Computed values

When Co2 Mn1 Pb1 in Fm-3m, no. 225 (+1.5% uniaxial strain along [001], other dimensions held) is calculated with DFT (PBEsol) (remark: doubtful), the spin polarization near E_F is 40.98 %. We ran rev-vdW-DF2 on S6 Se4 Sn3 V2 in P3m1, no. 156 and found that its spin polarization near E_F is 67.70 % and its maximum site-projected spin moment is 1.196 μB. We ran r2SCAN meta-GGA on Fe1 Sc2 Sn2 Tl4 in I4/mmm, no. 139 (remark: doubtful) and found that its spin polarization near E_F is 4.14 %. When Co2 Ni3 in I4/mmm, no. 139 is calculated with DFT (PBEsol), the spin polarization near E_F is -70.59 %, the spin-orbit-induced magnetic anisotropy energy (positive for an easy axis) is 0.036 meV/atom, the uniaxial magnetocrystalline anisotropy constant K_u (positive for easy axis) is 0.557 MJ/m³ and the orbital part of the moment on the most strongly magnetic element is 0.075 μB. In the lab, Co0.4Ni0.6 (alloy, Fm-3m) shows a magnetic anisotropy constant of -0.0074 MJ/m³ (293 K, K1; composition in %). We ran r²SCAN+rVV10 on S1 Se3 V2 in Pmn2_1, no. 31 and found that its spin polarization near E_F is 74.34 % and its maximum site-projected spin moment is 1.308 μB. We ran mBEEF on Mo1 S2 in Pa-3, no. 205 (at 2 GPa) (remark: doubtful) and found that its spin polarization near E_F is -14.44 %. When Rb2VBr5 in I4mm (-2.4% uniaxial strain along [001], other dimensions held) is calculated with r2SCAN meta-GGA, the spin polarization near E_F is 100 %, the maximum site-projected spin moment is 1.967 μB, the strain-induced change in total energy is 1.183 meV/atom and the tension-positive uniaxial stress is -0.400 GPa. When Cu2 In3 O6 Ti1 in C2/m, no. 12 is calculated with EV93 (remark: doubtful), the spin polarization near E_F is 21.63 % and the maximum site-projected spin moment is 0.415 μB. We ran TM on FeNi4In5 in P4/mmm (remark: doubtful) and found that its spin polarization near E_F is -21.00 %. When F6 Na1 Ru1 Tl1 in F-43m, no. 216 is calculated with r2SCAN meta-GGA, the spin polarization near E_F is -100 % and the maximum site-projected spin moment is 1.538 μB. When Fe8 Mn1 Pd1 Pt2 in Amm2, no. 38 (+4.5% shear strain between [001] and [010]) is calculated with EV93 (remark: not the ground state), the spin polarization near E_F is -57.81 % and the maximum site-projected spin moment is 3.564 μB. When Co3 Mo3 Ru2 in Pmm2, no. 25 is calculated with MN15-L, the spin polarization near E_F is -45.18 % and the maximum site-projected spin moment is 2.183 μB. We ran DFT (PBEsol) on Gd2Au2In in P4/mbm (remark: doubtful) and found that its spin polarization near E_F is -19.74 %. We ran rev-vdW-DF2+U on Au6 Gd1 Si2 in P4/mmm, no. 123 and found that its spin polarization near E_F is -0.44 % and its maximum site-projected spin moment is 6.903 μB. We ran mTASK on Mn1 Te8 Ti1 in P422, no. 89 (remark: doubtful) and found that its spin polarization near E_F is 22.63 %. We ran DFT-LDA on Cs1 F6 Ru1 Tl1 in F-43m, no. 216 and found that its spin polarization near E_F is -100 % and its maximum site-projected spin moment is 1.446 μB. When Ag1 Ni2 S4 V1 in P-42m, no. 111 (+2% biaxial strain in the (001) plane) is calculated with WC, the spin polarization near E_F is -49.79 % and the maximum site-projected spin moment is 0.533 μB. We ran rSCAN on Cu1 Ni1 in C2, no. 5 (remark: doubtful) and found that its spin polarization near E_F is -54.28 %. When Al1 Sn1 V6 in Pm-3, no. 200 is calculated with MS-PBEl, the spin polarization near E_F is -37.90 % and the maximum site-projected spin moment is 0.353 μB. We ran r2SCAN meta-GGA on Cr4 Ga1 In1 in P4/nmm, no. 129 (remark: doubtful) and found that its spin polarization near E_F is -2.13 % and its maximum site-projected spin moment is 3.063 μB. We ran DFT (PBEsol) on Fe5 Te8 in C2/m, no. 12 (on the lattice of V5Te8) and found that its spin polarization near E_F is -37.98 % and its maximum site-projected spin moment is 2.071 μB. When pyrochlore Lu2V2O7 (at 2 GPa) is calculated with r2SCAN meta-GGA, the spin polarization near E_F is 99.98 % and the maximum site-projected spin moment is 1.009 μB. As measured, Lu2V2O7 (Fd-3m) at ambient pressure has an ordered moment of 0.97 μB (powder, for V, 5 K, SQUID saturation moment per V). When Al1 Cu2 Ga5 Gd2 in Amm2, no. 38 is calculated with DFT (PBEsol) (remark: doubtful), the spin polarization near E_F is -21.97 %. When Cl2 F6 Fe1 in R-3, no. 148 (on the lattice of OsCl2F6) is calculated with rev-vdW-DF2, the spin polarization near E_F is 93.24 % and the maximum site-projected spin moment is 2.259 μB.